Computed values

| crystal | symmetry | case | method | remark | result | lab value |
|---|---|---|---|---|---|---|
| gallium aluminum nitride (GaAlN2) | R-3m | - | PBE | - | lattice constant a 2.951 Å; c-axis lattice parameter 14.46 Å | - |
| tungsten molybdenum carbide (WMo2C3) | P-6m2 | H_i^0 defect, 24 atoms per supercell, pure elements as reference | r2SCAN | - | formation enthalpy 0.56 eV | - |
| Fe2Co3PtNi2 | R3m | - | revPBE | - | density of states within about 0.4 eV of the Fermi energy 1.054 states/eV per atom; spin polarization around the Fermi energy -69.06 %; highest spin moment of any atom 2.797 μB | - |
| SbAsI6 | R3 | free-standing 2D crystal, number of layers: 1 | revPBE+D3(BJ) | - | calculated energy gap 2.09 eV | - |
| RuCuAl4 | P4/mmm | - | PBE | - | K0 107 GPa | - |
| gamma-In2S3 | P-3m1 | - | PBE+D3(BJ) | - | volume per atom 22.4 Å3/atom | In2S3 (R-3c): volume 21.83 Å³/atom (diffraction) |
| B2NP | R3m | (11-20) facet, film 5.8 angstroms in thickness | LDA | - | calculated minimum vertical band gap 1.062 eV | - |
| W | - | (110) film, about 13 Å thick, with Ag for the outermost W | r2SCAN | - | vacuum work function 4.47 eV | - |
| nickel silicide (Ni3Si) | Pm-3m | V_Si^0 defect, Si-rich limit, 32-atom supercell | MACE-MPA-0 (machine-learned potential) | - | formation enthalpy 3.12 eV | - |
| GeBiSbSe4 | R3m | - | r²SCAN+rVV10 | doubtful: the gap is so narrow that the bands may be inverted | effective mass of electrons 0.18 m_0 | - |
| nickel sulfide (NiS2) | Pnma | - | PET-OMat-S (machine-learned potential) | - | enthalpy of formation -0.22 eV/atom | NiS2 (Pa-3): formation enthalpy -140 kJ/mol, or -0.49 eV/atom (298 K) |
| Hf2GeN4 | Imma | - | vdW-DF-C09 | - | effective mass of electrons 0.42 m_0 | - |